Computed values

## C49 titanium disilicide
GGA-PBEsol results
volume: 14 A^3/atom
expt.: TiSi2 (Fddd): volume = 14.14 Å³/atom (diffraction)

## RbK2Nb3O9 (space group P3m1, trigonal)
r²SCAN results
volume: 13 A^3/atom

## LuScCu2O2Te2 (space group P4mm, tetragonal)
r²SCAN results
volume: 17 A^3/atom

## Nb2NiSi2 (space group Immm, orthorhombic)
GGA-PBEsol results
volume: 14 A^3/atom

## Sc2NiAs (space group Amm2), -1% biaxial strain in the (001) plane
PET-OMat-S (machine-learned potential) results
volume: 18 A^3/atom

## ordered Sc0.25Al0.75N (space group Pm, monoclinic)
r²SCAN results
volume: 11 A^3/atom

## Sc6O (space group P-31m)
DFT-LDA results
volume: 19 A^3/atom

## MoV (space group Pm-3m)
DFT-LDA results
volume: 14 A^3/atom